Computed values

rhombohedral indium(III) chloride [R-3c] was studied in r2SCAN meta-GGA, where its cell volume per atom equals 24.7 A^3/atom. Within GFN1-xTB (tight binding), monoclinic B₆N₅As [Cm] is found to have a cell volume per atom of 7.2 A^3/atom. Ga2Al2PAs3 [Cm] (-1% uniaxial strain along [100]) was studied in DFT (PBEsol), where its cell volume per atom equals 22.0 A^3/atom. Within GFN1-xTB (tight binding), monoclinic zirconium trisulfide [P2₁/m] (+1% isotropic strain within the (001) plane) (remark: doubtful: it relaxed to a cell whose proportions differ from the given one's by over 8%) is found to have a cell volume per atom of 19.1 A^3/atom. As measured, MnPt (P4/mmm) has a volume of 14.66 Å³/atom (diffraction). Within revTPSS, CsCl-type platinum manganese (remark: not the ground state) is found to have a cell volume per atom of 14.7 A^3/atom. As measured, unstrained GaAs (F-43m) has a volume of 22.59 Å³/atom (diffraction). Within r²SCAN+D3(BJ), zinc-blende GaAs [F-43m] (+1.5% biaxial strain in the (110) plane) is found to have a cell volume per atom of 23.1 A^3/atom. Within DFT (PBEsol), tetragonal barium lead titanium sulfide BaPbTi₂S₆ [P4/mmm] is found to have a cell volume per atom of 21.2 A^3/atom. Within r2SCAN meta-GGA, Pd2GeSi [Pmn21] (+1.5% biaxial strain in the (001) plane) is found to have a cell volume per atom of 15.7 A^3/atom. Within DFT (PBE), cubic BiTiBaNaO₆ [F-43m] (under 6 GPa) is found to have a cell volume per atom of 13.2 A^3/atom. Experimentally, Ni (Fm-3m) has a volume of 10.94 Å³/atom (293 K, diffraction). Within EAM (force field), hcp nickel is found to have a cell volume per atom of 11.0 A^3/atom. Within SevenNet-l3i5 (machine-learned potential), tetragonal lithium silver fluoride Li₄AgF₅ [I4/mmm] is found to have a cell volume per atom of 11.2 A^3/atom. Within DFT (PBE), hexagonal ordered NiTe₀.₅Se₀.₅ [P-6m2] is found to have a cell volume per atom of 17.0 A^3/atom. Within DFT-LDA, tetragonal GeBiSbTe₄ [I-4m2] is found to have a cell volume per atom of 31.2 A^3/atom. rhombohedral zinc metastannate [R32] (under 15 GPa) was studied in rigid-ion Morse (force field), where its cell volume per atom equals 10.3 A^3/atom. In experiments on Cu2O (Pn-3m), the volume is 12.97 Å³/atom (diffraction). cuprite (cuprous oxide) was studied in PET-MAD-S 1.6 (machine-learned potential), where its cell volume per atom equals 12.7 A^3/atom. As measured, Li2GeO3 (Cmc21) has a volume of 10.66 Å³/atom (diffraction). orthorhombic lithium metagermanate [Cmc2₁] was studied in MACE-MPA-0 (machine-learned potential), where its cell volume per atom equals 11.1 A^3/atom.